DFT results

crystal; space group; case; theory; remark; volume [Å^3/atom]; experimental value
LaNaO6Ru2; P4/mmm; -; DFT (PBE); -; 12; -
L12 NbCo3; Pm-3m; -; DFT (PBEsol); -; 12; -
Al3B3N5Sb; Amm2; -; PET-OMAD-S (machine-learned potential); -; 13; -
In2Ga2PBi3; Pmm2; -; DFT (PBEsol); -; 31; -
MgO2Sn; P4mm; -; PBE+D3(BJ); -; 17; -
Janus SnSSe; P3m1; -; r2SCAN+rVV10; -; 25; -
rutile MgF2; P42/mnm; -0.8% biaxial strain in the (001) plane; DFT (PBE); -; 11; unstrained MgF2 (P42/mnm): volume = 10.73 Å³/atom (diffraction)
Cl3CsSr; Cm; uniaxially strained by +0.75% along [100]; PET-OMAD-S+D3(BJ) (machine-learned potential); -; 34; -
BaCu2O5Y; P4/mmm; -1.5% (001) biaxial strain; DFT (PBE); -; 13; -
Cd6Se5Te; Cm; +1.6% (100) biaxial strain; PET-MAD-S 1.6 (machine-learned potential); -; 30; -
Cu; -; -; DFT-LDA; -; 11; volume = 11.81 Å³/atom (diffraction)
ordered In0.25Ga0.75P; Amm2; -; PET-OMat-S (machine-learned potential); -; 22; -
MoN3W2; Amm2; -; r2SCAN meta-GGA; -; 10; -
AlGa2InSb4; R3m; uniaxially strained by -1% along [11-20]; DFT (PBEsol); -; 30; -
AlYO3; P3m1; -; revPBE; doubtful: it relaxed to a cell whose proportions differ from the given one's by over 8%; 13; AlYO3 (P63/mmc): volume = 12.34 Å³/atom (diffraction)
LaSbTe; P4/nmm; -0.8% (110) biaxial strain; DFT (PBE); -; 31; -
Cd2CuO3; Immm; -0.5% biaxial strain in the (100) plane; PET-OMAD-S (machine-learned potential); -; 12; -
HfGe4SiN8; R3m; +1.6% biaxial strain in the (10-10) plane; SevenNet-0 (machine-learned potential); -; 11; -
Mg3ZnS4; C2/m; +1.2% biaxial strain in the (010) plane; DFT (PBEsol); -; 17; -
CdCuO2; P4/mmm; -; DFT-LDA; -; 11; -
CdSe3Th; Cmcm; -; DFT (PBEsol); -; 25; -
PdTi2Zn; P4/mmm; +2% (001) biaxial strain; DFT (PBE); -; 16; -
VWN2; Pmm2; at 10 GPa; r2SCAN meta-GGA; -; 9; -
Ga5AlP6; P3m1; -; DFT (PBEsol); -; 20; -